Calculated properties

| Compound | Symmetry | System | Method | Remark | Result | experimental value |
|---|---|---|---|---|---|---|
| AlGaIn2As4 | Pm, no. 6 | (100) in-plane biaxial strain of +3%, no out-of-plane cell relaxation | SevenNet-l3i5 (machine-learned potential) | - | strain energy per atom 17.32 meV/atom; mean in-plane stress σ_∥ (positive = tensile) 3.252 GPa | - |
| BiGaO4 | P3121, no. 152 | (0001) in-plane biaxial strain of +3%, no out-of-plane cell relaxation | HSE06@PBE | - | theoretical minimum direct band gap 2.483 eV | - |
| carbon | - | 2D slab, biaxial strain ε_∥ = +0.8% | SCC-DFTB+LJ (tight binding) | without LO-TO splitting | highest Γ-point phonon frequency 1719 cm-1 | - |
| zirconium monoarsenide | Fm-3m, no. 225 | - | DFT-PBE | - | heat of formation -1.09 eV atom⁻¹ | - |
| SnIn2Au9 | P-3m1, no. 164 | - | DFT-PBEsol | - | volume 18.2 Å^3/atom | - |
| RbBr | Pm-3m | -2% biaxial strain in the (001) plane | optB88-vdW | - | volume 33.9 Å^3/atom | unstrained RbBr (Fm-3m): volume 40.65 Å³/atom (diffraction) |
| MnP-type nickel monosilicide | Pnma, no. 62 | (001)-plane biaxial strain: -1.5% | DFT (LDA) | - | average DOS within approximately ±0.2 eV of the Fermi level 0.268 states/eV per atom | - |
| β-tin nitride | P63/m, no. 176 | initialized in the P63 phase | vdW-DF2 | doubtful: it includes the strain energy of another functional's geometry | heat of formation 0.45 eV atom⁻¹ | - |
| Ga3P2As | P3m1, no. 156 | - | rSCAN | - | volume 21.3 Å^3/atom | - |
| pyrochlore lutetium titanate | - | - | r²SCAN+rVV10 | - | heat of formation -3.67 eV atom⁻¹ | - |
| SbNbTe4 | Imma, no. 74 | - | DFT-r2SCAN | - | volume 33.1 Å^3/atom | - |
| marcasite-type iron diselenide | - | - | PBE+D3(BJ) | - | volume 16.1 Å^3/atom | volume 16.58 Å³/atom (diffraction) |
| AlGaIn2O6 | Cm, no. 8 | - | MACE-MPA-0+D3(BJ) (machine-learned potential) | without LO-TO splitting | highest Γ-point phonon frequency 721 cm-1 | - |
| Cr2CuAgSe4 | Cm, no. 8 | (001)-plane biaxial strain: +2% | DFT (LDA) | - | magnetic moment 0.75 μ_B/atom | - |
| Ti3SrBa2O9 | Cmmm, no. 65 | uniaxial strain ∥ [100]: -1.6% | rigid-ion Morse (force field) | - | strain energy per atom 2.503 meV/atom; uniaxial stress σ (positive in tension) -4.016 GPa | - |
| Hf3W3Zr2C4 | P3m1 | +1.2% biaxial strain in the (0001) plane | DFT-PBEsol | - | perpendicular strain ε_⊥ along the (0001) normal -0.804 % | - |
| InYBN3 | C2/m, no. 12 | - | DFT-PBEsol | - | theoretical band gap 0.00 eV | - |
| CsScSeTe | Fmmm | - | DFT-PBEsol | - | volume 35.2 Å^3/atom | - |
| MgGeSi2As4 | I-4, no. 82 | - | DFT-PBEsol | - | average DOS within approximately ±0.2 eV of the Fermi level 0.242 states/eV per atom | - |
| PbCl2 | - | sheet, +4.5% biaxial strain in its plane | DFT-PBEsol | - | strain energy per atom 13.05 meV/atom; avg. in-plane σ_2D (tension > 0) 0.898 N/m | - |
| rutile tin dioxide | - | - | optB88-vdW | without LO-TO splitting | highest Γ-point phonon frequency 704 cm-1 | highest zone-centre phonon 782 cm⁻¹ (rutile, single crystal, B2g) |
| VHfO4 | P21/c, no. 14 | uniaxial strain ∥ [010]: +1.6% | DFT-PBEsol | doubtful | average DOS within approximately ±0.4 eV of the Fermi level 0.421 states/eV per atom | - |
| HgLa | Pm-3m, no. 221 | in the LaZn lattice | DFT-PBE | - | theoretical band gap 0.00 eV | - |
| α-calcium fluoride | - | - | GW (G0W0 from PBE) | - | theoretical minimum direct band gap 11.03 eV | smallest direct gap 12.1 eV (far-UV reflectance) |
| Al4PAs2Sb | Pmm2, no. 25 | in the Ga4PAs2Sb lattice | DFT-PBEsol | - | mean NN distance 2.453 angstrom; average distance from the Al site to its 4 nearest neighbors 2.478 angstrom | - |
| Ge9Si5 | R3m, no. 160 | - | Tersoff (force field) | without LO-TO splitting | highest Γ-point phonon frequency 501 cm-1 | - |
| CuSiN2 | P-6m2, no. 187 | - | PBE+D3(BJ) | - | volume 10.8 Å^3/atom | - |
| Al4P2AsSb | Pmm2, no. 25 | - | SevenNet-l3i5 (machine-learned potential) | - | heat of formation -0.45 eV atom⁻¹ | - |
| AlNbN2 | P3m1, no. 156 | - | MS2 | - | average DOS within approximately ±0.2 eV of the Fermi level 0.444 states/eV per atom; average electron speed at the Fermi level 3.080 10⁵ m/s | - |
| PbTiBr6 | - | sheet | DFT (LDA) | - | m_e* 2.85 m₀ | - |
| Al3InP2As2 | Pm, no. 6 | (001) in-plane biaxial strain of +2.4%, no out-of-plane cell relaxation | MS2 | - | m_e* 0.35 m₀ | - |
| BiInNi2 | Pmn21, no. 31 | +3.6% [010] uniaxial strain, lateral dimensions fixed | PET-OMat-S (machine-learned potential) | - | strain energy per atom 7.280 meV/atom; uniaxial stress σ (positive in tension) 3.446 GPa | - |